Simulation summary

Within DFT (r2SCAN), BaAs2P (C2/m) is found to have a volume of 27 Å³ per atom.

triclinic bismuth orthoniobate was studied in r2SCAN+rVV10, where its volume equals 14 Å³ per atom. As measured, it has a volume of 13.55 Å³/atom (diffraction).

Mg₃AuAl₄(HPO₄)₄(PO₄)₄·8H₂O (P1, #1) was studied in DFT (r2SCAN), where its volume equals 10 Å³ per atom.

Ba4Nb3O10 (I4/mmm) was studied in DFT (r2SCAN), where its volume equals 15 Å³ per atom.

Sc₄SiSe₃ (I4/mmm, #139) was studied in r2SCAN+rVV10, where its volume equals 20 Å³ per atom.

Within DFT (r2SCAN), Pd₁₄AgSb (I4/mmm, #139) is found to have a volume of 15 Å³ per atom.

Within rev-vdW-DF2, 1T-hafnium(IV) telluride (P3̄m1, #164) is found to have a volume of 30 Å³ per atom.

Within DFT (r2SCAN), LiPb₃ (I4/mmm, #139) is found to have a volume of 28 Å³ per atom.

Within DFT (r2SCAN), ScSeF (Cmcm, #63) is found to have a volume of 18 Å³ per atom.

Within r2SCAN+rVV10, Tl₂Ca₃Br₈ (C2/m, #12) is found to have a volume of 36 Å³ per atom.

Pb₂PtO₆ (Pnnm, #58) was studied in DFT (r2SCAN), where its volume equals 14 Å³ per atom.

Within r2SCAN+rVV10, Ba₅Co₅O₁₄ (P3̄m1, #164) is found to have a volume of 13 Å³ per atom.

Within DFT (r2SCAN), CoRh3Al10 (P63/mmc) is found to have a volume of 15 Å³ per atom.

Sc₅SbSe₄ (Immm, #71) was studied in r2SCAN+rVV10, where its volume equals 21 Å³ per atom.

Within DFT (r2SCAN), Ba3ZnRu2O9 (P63/mmc) is found to have a volume of 14 Å³ per atom.

Pb₁₆Zn₄HfTi₃Nb₈O₄₈ (Cm, #8) was studied in DFT (r2SCAN), where its volume equals 14 Å³ per atom.

Within DFT (r2SCAN), RbSr₂Nb₃O₁₀ (P4/mbm, #127) is found to have a volume of 15 Å³ per atom. As measured, RbSr2Nb3O10 (P4/mmm) has a volume of 14.48 Å³/atom (diffraction).

Within hybrid DFT (HSE06), Al₂SeO₆ (P4₂/mnm, #136) is found to have a volume of 9 Å³ per atom.

Within DFT (r2SCAN), CaPb₃ (Pm3̄m, #221) is found to have a volume of 30 Å³ per atom. Measurements on CaPb3 (Pm-3m) find a volume of 29.25 Å³/atom (diffraction).

Y6Se3S2 (R-3m) was studied in DFT (r2SCAN), where its volume equals 24 Å³ per atom.

TiSe₃ (titanium triselenide) (P2₁/m, #11) was studied in r2SCAN+rVV10, where its volume equals 22 Å³ per atom.

Ta₃Si (P4₂/n, #86) was studied in DFT (r2SCAN), where its volume equals 17 Å³ per atom.

Within r2SCAN+U, Zn3CoFe8O16 (P-4m2) is found to have a volume of 11 Å³ per atom.

Ti3Co2Ga3 (P-4m2) was studied in DFT (r2SCAN), where its volume equals 14 Å³ per atom.

CaNiSi (P4/nmm, #129) was studied in DFT (r2SCAN), where its volume equals 18 Å³ per atom.

beta-NiUO₄ was studied in r2SCAN+U+rVV10, where its volume equals 12 Å³ per atom.

Within DFT (r2SCAN), 1T-platinum disulphide (P3̄m1, #164) is found to have a volume of 20 Å³ per atom. As measured, PtS2 (P-3m1) has a volume of 18.26 Å³/atom (diffraction).

Y₁₆RhHf₁₅O₅₆ (R3̄m, #166) was studied in DFT (r2SCAN), where its volume equals 13 Å³ per atom.

Within r2SCANh, Mg₁₈Hg₁₇InS₃₆ (C2, #5) is found to have a volume of 24 Å³ per atom.

CdSc₂S₄ (Fd3̄m, #227) was studied in DFT (r2SCAN), where its volume equals 22 Å³ per atom.

Within r2SCAN+rVV10, Y₅Al₂Bi (I4/mcm, #140) is found to have a volume of 27 Å³ per atom.

Au2C3S3 (C2/m) was studied in DFT (r2SCAN), where its volume equals 18 Å³ per atom.